Within DFT (PBEsol), SmAsO4 (samarium orthoarsenate) (I4_1/a) is found to have a unit cell dimension a of 5.094 Å, a unit cell dimension c of 11.30 Å, a D_calc of 6.553 g/cm^3, an average nearest-neighbor distance of 1.834 Å, a minimum first-shell distance around O of 1.721 Å and a d_max from O to its first coordination shell of 1.721 Å. Ba2ZrTiO6 (P4/mmm) was studied in DFT (PBEsol), where its unit cell dimension a equals 5.764 Å, its unit cell dimension c equals 4.112 Å, its D_calc equals 6.196 g/cm^3 and its average nearest-neighbor distance equals 2.180 Å. Within r2SCAN+D3(BJ), ordered Hf0.75Zr0.25Se2 (C2/m) (biaxially strained by +2% in the (100) plane) is found to have a unit cell dimension a of 12.27 Å, a unit-cell parameter b of 7.661 Å, a unit cell dimension c of 6.630 Å, a D_calc of 6.707 g/cm^3, an average nearest-neighbor distance of 2.680 Å and a minimum first-shell distance around Hf of 2.677 Å. tetragonal LaC2 (I4/mmm) (at 2 GPa) was studied in DFT (PBE), where its unit cell dimension a equals 3.916 Å, its unit cell dimension c equals 6.543 Å, its D_calc equals 5.394 g/cm^3, its average nearest-neighbor distance equals 1.738 Å, its minimum first-shell distance around C equals 1.296 Å and its d_max from C to its first coordination shell equals 1.296 Å. When LaC2 (C11 type, tetragonal, I4/mmm) at ambient pressure is measured, the density is 5.3 g/cm³. When LaC2 (CaC2 type, tetragonal, I4/mmm) at ambient pressure is measured, a = 3.92, c = 6.56 Å. Within DFT (PBEsol), TiN (titanium(III) nitride) (9 GPa) is found to have a unit cell dimension a of 4.171 Å, a D_calc of 5.663 g/cm^3, an average nearest-neighbor distance of 2.086 Å, a minimum first-shell distance around N of 2.086 Å, a d_max from N to its first coordination shell of 2.086 Å and a dilatation ΔV/V of -2.774 %. In the lab, TiN (Fm-3m) at ambient pressure shows a = 4.23 Å and a density of 5.43 g/cm³ (theoretical density). Within DFT (PBEsol), Al2NP (P3m1) (biaxially strained by -1% in the (0001) plane) is found to have a unit cell dimension a of 3.425 Å, a unit cell dimension c of 5.808 Å, a D_calc of 2.784 g/cm^3, an average nearest-neighbor distance of 2.020 Å, a minimum first-shell distance around P of 2.245 Å and a d_max from P to its first coordination shell of 2.363 Å. Mo6FeCo6 (R-3m) was studied in DFT (PBE), where its unit cell dimension a equals 4.755 Å and its unit cell dimension c equals 25.37 Å. Within DFT-LDA, MnCoAgSn (F-43m) (-1.6% uniaxial strain along [111]) is found to have a unit cell dimension a of 6.135 Å, a D_calc of 9.799 g/cm^3, an average nearest-neighbor distance of 2.598 Å, a minimum first-shell distance around Mn of 2.566 Å, a d_max from Mn to its first coordination shell of 2.687 Å and a mean transverse normal strain of 0.555 %. Li5Ta3Cr3 (Cmcm) was studied in DFT (PBE), where its unit cell dimension a equals 8.866 Å, its unit-cell parameter b equals 16.04 Å and its unit cell dimension c equals 4.953 Å. NaLi2F3 (I4/mmm) (+1% uniaxial strain along [001]) was studied in DFT (PBE), where its unit cell dimension a equals 3.088 Å, its unit cell dimension c equals 12.88 Å, its D_calc equals 2.538 g/cm^3, its average nearest-neighbor distance equals 2.017 Å, its minimum first-shell distance around Na equals 2.183 Å and its d_max from Na to its first coordination shell equals 2.266 Å. Within DFT (PBE), Be2NiCdAl2 (Pm) (12 GPa) is found to have a unit cell dimension a of 5.118 Å, a unit-cell parameter b of 5.194 Å, a unit cell dimension c of 6.183 Å, a D_calc of 5.263 g/cm^3, an average nearest-neighbor distance of 2.240 Å and an average of the 12 shortest interatomic distances from the Cd site of 2.731 Å. Within rVV10, ScGe2GaTe5 (P3m1) is found to have a unit cell dimension a of 4.177 Å, a unit cell dimension c of 17.57 Å, a D_calc of 5.617 g/cm^3, an average nearest-neighbor distance of 2.869 Å, a minimum first-shell distance around Sc of 2.918 Å and a d_max from Sc to its first coordination shell of 2.983 Å. GaB5N3As3 (P3m1) (4.5 GPa) was studied in r2SCAN+rVV10, where its unit cell dimension a equals 2.848 Å, its unit cell dimension c equals 17.72 Å, its D_calc equals 5.211 g/cm^3, its average nearest-neighbor distance equals 1.774 Å and its average As-site bond length (first coordination sphere) equals 1.954 Å. Within DFT (PBEsol), Al2Ga2NP3 (R3m) (at 3 GPa) is found to have a unit cell dimension a of 3.662 Å, a unit cell dimension c of 36.21 Å, a D_calc of 3.557 g/cm^3, an average nearest-neighbor distance of 2.188 Å, a minimum first-shell distance around Ga of 1.940 Å and a d_max from Ga to its first coordination shell of 2.323 Å. Ga2Al3NP4 (Cm) was studied in DFT (PBEsol), where its unit cell dimension a equals 12.31 Å, its unit-cell parameter b equals 3.706 Å, its unit cell dimension c equals 9.105 Å, its D_calc equals 3.323 g/cm^3, its average nearest-neighbor distance equals 2.186 Å and its lattice angle β of the conventional cell equals 120.4 deg. Within DFT (PBE), NiAuMg2 (P4/mmm) is found to have a unit cell dimension a of 4.422 Å, a unit cell dimension c of 3.314 Å, a D_calc of 7.796 g/cm^3, an average nearest-neighbor distance of 2.763 Å, a minimum first-shell distance around Mg of 2.763 Å and a d_max from Mg to its first coordination shell of 3.314 Å. Within DFT (PBEsol), tetragonal PbTiO3 (P4mm) (+2.4% biaxial strain in the (001) plane) is found to have a unit cell dimension a of 3.968 Å, an average nearest-neighbor distance of 2.023 Å and a minimum first-shell distance around Pb of 2.536 Å. When unstrained PbTiO3 (P4mm) is measured, a = 3.905, c = 4.156 Å (298 K, diffraction). β-trisilicon tetranitride (P6_3/m) (uniaxial strain ε = -1% along [0001]) was studied in DFT (PBEsol), where its unit cell dimension a equals 7.663 Å, its unit cell dimension c equals 2.890 Å, its D_calc equals 3.171 g/cm^3, its average nearest-neighbor distance equals 1.738 Å, its minimum first-shell distance around Si equals 1.738 Å and its d_max from Si to its first coordination shell equals 1.746 Å. Experiment gives unstrained Si3N4 (P63/m) a = 7.601, c = 2.906 Å (200 K, diffraction). Experiment gives unstrained Si3N4 (β, P63/m) a density of 3200 kg/m³. MnNiF4 (Cmmm) (uniaxial strain ε = -0.8% along [100]) was studied in DFT (PBEsol), where its unit cell dimension a equals 6.644 Å, its unit-cell parameter b equals 6.743 Å, its unit cell dimension c equals 3.169 Å, its D_calc equals 4.435 g/cm^3, its average nearest-neighbor distance equals 2.019 Å and its minimum first-shell distance around Ni equals 1.999 Å. A nanosheet of ZrTiSe2Te2 was studied in DFT (PBE), where its unit cell dimension a equals 3.783 Å, its unit-cell parameter b equals 6.516 Å, its average nearest-neighbor distance equals 2.669 Å, its thickness t measured between outermost atomic centres equals 3.381 Å, its minimum first-shell distance around Ti equals 2.571 Å and its d_max from Ti to its first coordination shell equals 2.824 Å. Within DFT-LDA, TiSiC2 (P3m1) (biaxially strained by +2% in the (0001) plane) is found to have a unit cell dimension a of 3.215 Å, a unit cell dimension c of 15.58 Å, a D_calc of 3.572 g/cm^3, an average nearest-neighbor distance of 1.928 Å, a minimum first-shell distance around Ti of 1.973 Å and a d_max from Ti to its first coordination shell of 2.050 Å. LaScO3 (lanthanum scandium oxide) (P3m1) was studied in DFT (PBE), where its unit cell dimension a equals 3.711 Å, its unit cell dimension c equals 5.944 Å, its D_calc equals 5.431 g/cm^3 and its average nearest-neighbor distance equals 2.197 Å. In experiments on LaScO3 (perovskite, Pnma), the density is 5.786 g/cm³ (from unit-cell volume). Within DFT (PBEsol), InAlAsSb (R3m) is found to have a unit cell dimension a of 4.337 Å, a unit cell dimension c of 21.13 Å, a D_calc of 4.900 g/cm^3 and an average nearest-neighbor distance of 2.556 Å. Within DFT (r2SCAN), TiTa2Nb2Ru5 (P4/mmm) (at 2.5 GPa) is found to have a unit cell dimension a of 3.054 Å, a unit cell dimension c of 16.52 Å, a D_calc of 11.87 g/cm^3, an average nearest-neighbor distance of 2.683 Å, a minimum first-shell distance around Ta of 2.660 Å and a d_max from Ta to its first coordination shell of 3.373 Å. ordered CdS0.1Se0.9 (Cm) was studied in DFT (PBEsol), where its unit cell dimension a equals 35.03 Å, its unit-cell parameter b equals 4.287 Å, its unit cell dimension c equals 7.412 Å, its D_calc equals 5.584 g/cm^3, its average nearest-neighbor distance equals 2.609 Å and its lattice angle β of the conventional cell equals 94.15 deg. Sc2GeSiO7 (Cm) (biaxially strained by -3% in the (001) plane) was studied in DFT (PBEsol), where its unit cell dimension a equals 6.283 Å, its unit-cell parameter b equals 8.354 Å, its unit cell dimension c equals 4.947 Å, its D_calc equals 3.942 g/cm^3, its average nearest-neighbor distance equals 1.747 Å and its minimum first-shell distance around Ge equals 1.759 Å. Within DFT (PBE), CdV2O6 (Fm-3m) (at 15 GPa) is found to have a unit cell dimension a of 7.323 Å, a D_calc of 5.249 g/cm^3, an average nearest-neighbor distance of 1.915 Å, a minimum first-shell distance around V of 1.831 Å, a d_max from V to its first coordination shell of 1.831 Å and a dilatation ΔV/V of -6.545 %. Experiment gives CdV2O6 (C2/m) at ambient pressure a density of 4280 kg/m³. Within DFT (PBE), Ga2NAs (P3m1) is found to have a unit cell dimension a of 3.629 Å, a unit cell dimension c of 6.099 Å, a D_calc of 5.451 g/cm^3 and an average nearest-neighbor distance of 2.118 Å. Within DFT (PBE), HfCoGe (Pnma) is found to have a unit cell dimension a of 6.486 Å, a unit-cell parameter b of 3.917 Å and a unit cell dimension c of 7.200 Å. Within PBE+D3(BJ), ordered WS1.5Se0.5 (Cm) (1 GPa) is found to have a unit cell dimension a of 12.27 Å, a unit-cell parameter b of 3.180 Å, a unit cell dimension c of 5.503 Å, a D_calc of 8.489 g/cm^3, an average nearest-neighbor distance of 2.424 Å and a minimum first-shell distance around W of 2.400 Å. LaTiSi2 (Pmn21) (+1% biaxial strain in the (001) plane) was studied in DFT (PBE), where its unit cell dimension a equals 3.809 Å, its unit-cell parameter b equals 7.838 Å, its unit cell dimension c equals 5.390 Å, its D_calc equals 5.014 g/cm^3, its average nearest-neighbor distance equals 2.647 Å and its minimum first-shell distance around La equals 2.980 Å. Within DFT (PBE), AgCu5Sb2 (Amm2) (+1% biaxial strain in the (001) plane) is found to have a unit cell dimension a of 4.249 Å, a unit-cell parameter b of 5.775 Å, a unit cell dimension c of 10.62 Å, a D_calc of 8.525 g/cm^3, an average nearest-neighbor distance of 2.623 Å and a minimum first-shell distance around Sb of 2.742 Å.